DFT results

At the HSE06 level, galena (lead(II) sulfide) shows a computed VBM–CBM gap of 0.87 eV. Experimentally, it has a band gap of 0.41 eV (cubic, 298 K).
At the PBE level, Hg4Se3S in P-43m, #215 shows a computed VBM–CBM gap of 0.00 eV.
According to LDA, stannite Cu2CdGeTe4 has a computed VBM–CBM gap of 0.00 eV.
At the GW (G0W0 from PBE) level, cadmium telluride (+0.5% biaxial strain in the (001) plane) shows a computed VBM–CBM gap of 1.34 eV. Measurements on unstrained CdTe (F-43m) find a band gap of 1.56 eV (0 K).
At the HSE06@PBE level, Na2Te in Fm-3m (at 6 GPa) shows a computed VBM–CBM gap of 3.49 eV.
According to revPBE+D3(BJ), spinel zinc gallate has a computed VBM–CBM gap of 2.47 eV.
At the PBE0@PBE level, BeCdSSe in P3m1, #156 (-0.75% biaxial strain in the (0001) plane) shows a computed VBM–CBM gap of 2.59 eV.
At the PBEsol level, InGaAlP3 in P3m1 shows a computed VBM–CBM gap of 1.08 eV.
At the WC level, indium aluminum antimonide (InAlSb2) in P-4m2, #115 (-2.25% biaxial strain in the (001) plane) shows a computed VBM–CBM gap of 0.50 eV.
At the GW (G0W0 from PBE) level, half-Heusler TiNiSi (at 10 GPa) shows a computed VBM–CBM gap of 1.20 eV.
At the GW (G0W0 from PBE) level, rock-salt MgS in Fm-3m shows a computed VBM–CBM gap of 4.31 eV.
At the PBEsol+D3(BJ) level, zinc-blende aluminium phosphide in F-43m, #216 (+2.4% biaxial strain in the (001) plane) shows a computed VBM–CBM gap of 1.13 eV. Measurements on unstrained AlP (F-43m) find a band gap of 2.45 eV (300 K).
At the PBEsol level, tetragonal yttrium dicarbide shows a computed VBM–CBM gap of 0.00 eV. When YC2 (I4/mmm) is measured, the band gap is 0 eV (CaC2 type (C11a), body-centred tetragonal, a metal, no gap).
At the GW (G0W0 from PBE) level, MgCN2 in R-3m shows a computed VBM–CBM gap of 6.25 eV.
At the PBE+D3(BJ) level, 2H-SnS2 in P-3m1 (-1% biaxial strain in the (0001) plane) shows a computed VBM–CBM gap of 1.30 eV. In the lab, unstrained SnS2 (2H polytype, hexagonal layered, P-3m1) shows a band gap of 2.25 eV (single crystal, 300 K, FTIR optical absorption).
At the HSE06@PBE level, B2AsSb in P-4m2, #115 (+3% biaxial strain in the (100) plane, other dimensions held) shows a computed VBM–CBM gap of 1.23 eV.